Computed values

[HSE06 with spin-orbit coupling] sodium indate (NaInO2) (R-3m, rhombohedral), geometry optimized with r2SCAN: calculated E_g (direct) = 3.67 eV [experiment: band gap 3.9 eV (rhombohedral delafossite, powder, diffuse reflectance spectroscopy)]
[r2SCAN0] YAG garnet, geometry optimized with r2SCAN: calculated E_g (direct) = 7.37 eV [experiment: optical gap 6.4 eV (garnet, single crystal)]
[vdW-DF2] phenacite-type lithium tungstate: calculated E_g (direct) = 4.88 eV
[LC-ωPBE] KAg2SbS3 (P-1, triclinic), geometry optimized with r2SCAN: calculated E_g (direct) = 7.22 eV
[HSE06] gold monoselenide (AuSe) (C2/m, monoclinic): calculated E_g (direct) = 1.97 eV
[TASK] layered LiCoO2 (R-3m), on the r2SCAN+U structure: calculated E_g (direct) = 1.87 eV
[r2SCAN+rVV10, corrected for spin-orbit coupling] vacancy-ordered double perovskite cesium tellurium iodide: calculated E_g (direct) = 1.52 eV
[B3LYP] diopside (calcium magnesium metasilicate) (C2/c, monoclinic): calculated E_g (direct) = 7.21 eV